DFT results

In experiments on MgZn3Te4 (alloy, F-43m), the band gap is 2.4 eV (UV-vis-NIR transmittance). When MgZn3Te4 [Amm2, no. 38] is calculated with HSE12s, the theoretical largest gap near E_F is 2.294 eV and the theoretical energy gap between occupied and unoccupied states is 2.294 eV.
We ran HSE06+D3 on a sheet of MgMoF6 [C2/m] (2 layers) and found that its highest spin moment of any atom is 1.745 μ_B.
When Mg3Hf2TaN6 [C2/m, no. 12] is calculated with DFT-r2SCAN, the unit-cell parameter a is 13.66 Å, the cell parameter along the b axis is 3.133 Å, the c is 6.280 Å, the ρ is 8.822 g cm⁻³, the avg. NN distance r_NN is 2.182 Å and the conventional-cell β is 103.2 °.
When the LiEuO2 (100) surface [Pnma, no. 62] (t_film = 16.9 Å) is calculated with DFT-r2SCAN, the theoretical energy gap is 0.19 eV.
When Pt replacing Fe in D019 Fe3Ga (dopant: Pt, 16.7%) is calculated with PBEsol+DMFT, the maximum PM-phase persistent d-shell moment is 1.995 μ_B and the instantaneous d-shell moment (maximum over sites) is 2.455 μ_B.
We ran DFT-HSE06 on the ZrAgZn2 (110) surface [Fm-3m, no. 225] (t_film = 9.0 Å) (remark: doubtful: it includes the strain energy of another functional's geometry) and found that its E_surf is 1.32 J/m².
We ran r²SCAN+SOC on the neutral Y vacancy (12-fold site) in Y2Ge [P31m, no. 157] (calculated in a cell of 27 atoms) and found that its electronic density of states near the Fermi level (within about 0.4 eV) is 1.005 states/eV per atom.
When the (11-20) surface of Ga5PAs3Sb [R3m] (4.0 Å film) is calculated with DFT-r2SCAN, the electron affinity is 3.65 eV.
We ran DFT-r2SCAN on the LaNi2SbN (100) surface [Cmcm, no. 63] (t_film = 3.8 Å) and found that its electronic density of states near the Fermi level (within about 0.2 eV) is 0.539 states/eV per atom.
We ran PBEsol+DMFT on NbCrN [P4/nmm, no. 129] and found that its maximum PM-phase persistent d-shell moment is 0.125 μ_B, its instantaneous d-shell moment (maximum over sites) is 1.914 μ_B and its effective mass enhancement is 1.225.
When InAlGa2P3As [Pm] is calculated with PET-OMat-S (machine-learned potential), the G_VRH is 39.96 GPa, the Hill Young's modulus E_H is 100.3 GPa, the E_mix (ref. InGa3P3As and InAl3P3As, both Pm) is -1.739 meV atom⁻¹, the ν_H is 0.255, the H_V (empirical estimate) is 6.034 GPa and the longitudinal sound speed in the polycrystalline material is 5.463 km/s.
We ran r²SCAN+D4 on CuZnF5 [C2/c, no. 15] (remark: not the ground state) and found that its highest spin moment of any atom is 1.243 μ_B.
When ThNiPb [F-43m] is calculated with DFT-PBEsol, the lowest zone-center optical phonon frequency (negative if imaginary) is 126.5 cm^-1.
When the neutral Yb self-interstitial in Yb7Au3 [P6_3mc, no. 186] (calculated in a cell of 40 atoms) is calculated with DFT-r2SCAN (remark: doubtful: the average over energy may be far from the value at the Fermi level itself, and can even change the other way), the electronic density of states near the Fermi level (within about 0.4 eV) is 5.723 states/eV per atom.
When the (110) surface of ScAu2Zn [Fm-3m] (9.2 Å film) is calculated with DFT-r2SCAN, the avg. NN distance r_NN is 2.783 Å, the separation of the film's two opposite outermost atomic planes is 6.990 Å and the smallest interatomic separation is 2.765 Å.
We ran r²SCAN+SOC on Mg2Au2Ag [P4/mbm, no. 127] (remark: doubtful: it includes the strain energy of another functional's geometry) and found that its formation enthalpy is -0.43 eV per atom.
When the MgAgCl3 (11-20) surface [R-3, no. 148] (t_film = 13.0 Å) is calculated with HSEsol, the theoretical smallest valence-to-conduction band gap at the same k-point is 4.240 eV.
We ran r²SCAN+rVV10 on the La2SnO5 (100) surface [Pbam, no. 55] (t_film = 9.8 Å) and found that its electron affinity is 3.29 eV.
When a neutral Mn vacancy (next to 3 Ge, 2 Mn and 3 Si) in Mn10Ge3Si3 [P-62m] (32-atom cell, from the pure elements) is calculated with DFT-HSE06 (remark: doubtful: it includes the strain energy of another functional's geometry), the formation enthalpy is 0.14 eV.
When a neutral Nb-on-Ta antisite defect in TaNb4Si3 [C2/c, no. 15] (calculated in a cell of 32 atoms) is calculated with r²SCAN+SOC, the electronic density of states near the Fermi level (within about 0.4 eV) is 0.511 states/eV per atom.
When the MgIn2Se4 (101) surface [I-42m, no. 121] (t_film = 10.3 Å) is calculated with MACE-MPA-0 (machine-learned potential), the E_surf is 0.38 J/m².
We ran DFT-HSE06 on the neutral Cu vacancy in Cu6InO8Cl [Fm-3m, no. 225] (calculated in a cell of 32 atoms) and found that its electronic density of states near the Fermi level (within about 0.4 eV) is 0.339 states/eV per atom.
We ran PET-OMat-S (machine-learned potential) on the neutral Al self-interstitial in MnCo2Al4 [R-3m, no. 166] (42-site supercell, all Δμ = 0 relative to the elemental phases) and found that its formation enthalpy is 0.82 eV.
When Zn replacing Al in Au5Al2 [P-1, no. 2] (1/8 substitution) is calculated with DFT-HSE06, the electronic density of states near the Fermi level (within about 0.4 eV) is 0.242 states/eV per atom.